Calculated properties

DFT-PBEsol gives WS3 (Pm-3m, no. 221) (at 4 GPa) a calculated band gap E_g of 0.00 eV.
PET-OMat-S (machine-learned potential) predicts that ordered AlAs0.5Sb0.5 (R3m, no. 160) (-1.5% biaxial strain in the (0001) plane) (remark: without LO-TO splitting) has a highest phonon wavenumber at q = 0 (without LO–TO splitting) of 352 cm^-1.
SevenNet-0 (machine-learned potential) gives La2RuAlO6 (P4/mmm, no. 123) an average volume per atom of 11.9 Å^3/atom.
PET-OMAD-S (machine-learned potential) gives PdNi3Sn2Si2 (Pm, no. 6) (-1.5% biaxial strain in the (001) plane) an average volume per atom of 14.9 Å^3/atom.
DFT-PBEsol gives Sr3NCl3 (Pm-3m, no. 221) (remark: without LO-TO splitting) a highest phonon wavenumber at q = 0 (without LO–TO splitting) of 240 cm^-1.
DFT-PBE gives Ni7Ga2Ge2 (P-6m2, no. 187) a calculated lowest unoccupied minus highest occupied band energy on the Brillouin-zone sampling grid (can exceed the band gap, 0 if smaller than 0.1 eV) of 0.00 eV.
DFT (LDA) gives WMo2ReS8 (P-6m2) (+1.2% biaxial strain in the (0001) plane) a density of states within about 0.4 eV of the Fermi energy of 0.262 states/eV per atom.
DFT-PBEsol gives ordered SrHf0.5Ti0.5O3 (P4/mmm, no. 123) (-1.5% biaxial strain in the (001) plane) an average volume per atom of 12.5 Å^3/atom.
PBE+rVV10L predicts that Si2CO6 (C2) (remark: doubtful: it includes the strain energy of another functional's geometry) has an E_f of -2.17 eV atom⁻¹.
r²SCAN+rVV10 gives ordered Sc0.5In0.5N (P-1, no. 2) (remark: doubtful: it includes the strain energy of another functional's geometry) an E_f of -1.12 eV atom⁻¹.
PET-MAD-S 1.6 (machine-learned potential) gives GaAlNP (Pmm2, no. 25) a bulk modulus B of 124 GPa.
PBE+U predicts that CsRb2Mn2F9 (P6_3/mmc, no. 194) has a largest local spin magnetic moment μ_spin of 3.960 μB.
DFT-r2SCAN predicts that ordered Ta0.5Nb0.5 (Cmmm, no. 65) (on the lattice of TaMo) has a DOS(E_F) of 1.247 states/eV per atom, a mean Fermi speed of 5.820 10⁵ m/s, a Voigt–Reuss–Hill shear modulus of 54.39 GPa, a VRH-averaged elastic modulus E of 152.1 GPa, a VRH Poisson's ratio of 0.398 and an aggregate compressional wave velocity V_P of 4.851 km s⁻¹.
DFT-PBEsol predicts that ordered InP0.5As0.5 (P3m1, no. 156) (-1.5% uniaxial strain along [0001], other dimensions held) has an elastic strain energy of 2.279 meV per atom and a uniaxial stress σ (positive in tension) of -1.817 GPa.
MACE-MPA-0 (machine-learned potential) predicts that a 2D slab of TiSSe has an in-plane ⟨Y_2D⟩ of 62.95 N/m.
non-SCC DFTB (tight binding) gives high quartz (SiO2) (-1% uniaxial strain along [0001]) an average volume per atom of 13.0 Å^3/atom. In experiments on unstrained SiO2 (P6222), the volume is 13.23 Å³/atom (diffraction).